{"formula": "Y3In4Al2", "sg": "C2/m", "xc": "HISS", "calculated band gap [eV]": 0.0}
{"formula": "Be4CsAs3", "sg": "#123", "xc": "hybrid DFT (HSE06)", "calculated band gap [eV]": 1.2}
{"formula": "LiNbRhGa", "sg": "F-43m", "xc": "DFT (r2SCAN)", "calculated band gap [eV]": 0.6}
{"formula": "NpB2", "sg": "#191", "xc": "hybrid DFT (HSE06)", "calculated band gap [eV]": 0.0}
{"formula": "TiZrHf6N2", "sg": "#123", "case": "ordered P4/mmm structure with 67% unlike-atom pairs", "xc": "HSE03", "calculated band gap [eV]": 0.0}
{"formula": "Ga3AlPAs3", "sg": "Pmm2", "xc": "evGW0@PBEsol", "calculated band gap [eV]": 1.8}
{"formula": "MnPt", "sg": "Amm2", "observed": "MnPt (P4/mmm): band gap 0 eV (metallic, no gap)", "xc": "DFT (PBEsol)", "remark": "not the ground state", "calculated band gap [eV]": 0.0}
{"formula": "BiBa", "sg": "#194", "xc": "hybrid DFT (HSE06)", "calculated band gap [eV]": 0.0}
{"formula": "Pb4CdS2Se3", "sg": "R-3m", "case": "on the lattice of Pb4MgS2Se3", "xc": "AM05+U", "calculated band gap [eV]": 0.4}
{"formula": "GeH4", "sg": "#19", "xc": "GW (G0W0 from HSE06)", "calculated band gap [eV]": 9.4}
{"formula": "SnSb2O6", "sg": "#162", "xc": "PBE0@PBE", "calculated band gap [eV]": 2.6}
{"formula": "beta-acetonitrile (C2H3N)", "case": "pressurized to 6 GPa", "xc": "TASK", "calculated band gap [eV]": 6.7}